| formula | space group | case | method | remark | result | observed |
|---|---|---|---|---|---|---|
| silicon | - | (311) surface, 13.1 Å film with H-terminated surfaces | r²SCAN | - | electron affinity 3.74 eV | - |
| As1 Te1 U1 | P4/nmm | (100) surface, 8.1 Å thick | PBEsol+SOC | - | net magnetic moment 0.56 μB per atom | - |
| Co1 Ge1 La1 N1 | P4/nmm | neutral oxygen interstitial, 32-atom supercell, referenced to the pure elements | r2SCAN+rVV10 | - | formation energy -2.24 eV | - |
| B2 Ba1 O7 Sb2 | R32 | - | DD-RSH-CAM | - | theoretical band gap 4.46 eV | - |
| In2 Se1 Te1 | P-6m2 | - | HSE06+D3(BJ) | - | theoretical widest gap near the Fermi level 0.704 eV; theoretical gap between filled and empty levels 0.704 eV | - |
| tantalum tungsten boride TaWB | P4/mbm | - | HSE12s+SOC | - | density of states within about 0.4 eV of the Fermi level 0.258 states/eV per atom | - |
| Co-Zn-Al compound Co2ZnAl3 | P4/mmm | - | r2SCAN+rVV10 | - | formation energy -0.35 eV per atom | - |
| scandium chromium copper carbide Sc4CrCuC4 | Cm | - | GGA-PBEsol | doubtful: the average over energy may be far from the value at the Fermi level itself, and can even change the other way | density of states within about 0.4 eV of the Fermi level 0.434 states/eV per atom | - |
| Cd6 S1 Se5 | P31m | - | r²SCAN | - | volume 28.3 Å³ per atom | - |
| Be3Nb | R-3m | V substituting for Nb (16-fold site), 1 in 12 | GGA-PBEsol | - | substitution energy 0.09 eV | - |
| zirconium diselenide | R-3m | freestanding sheet, 4L | DFT-LDA | - | theoretical band gap 0.25 eV | ZrSe2 (P-3m1): band gap = 1.1 eV (film, doped, 1 layer, 300 K, ARPES) |
| Ni-In compound Ni2In3 | P-3m1 | (11-20) surface, 6.5 Å thick | HISS | doubtful: it includes the strain energy of another functional's geometry | surface energy 1.18 J/m² | - |
| Ba-Sc-Al compound BaSc4Al5 | P4/mmm | - | PET-MAD-S 1.6 (machine-learned potential) | - | formation energy -0.38 eV per atom | - |
| Be2Re | - | (10-10) film, about 11 Å thick | r²SCAN | - | theoretical band gap 0.00 eV | - |
| barium bismuth oxide BaBi2O6 | Fddd | - | HSEsol | - | theoretical smallest direct gap 2.563 eV | BaBi2O6 (P-31m): optical gap = 1.93 eV (diffuse reflectance) |
| Hf5Ru4Co | P4/mmm | - | r2SCAN+rVV10 | - | volume 16.4 Å³ per atom | - |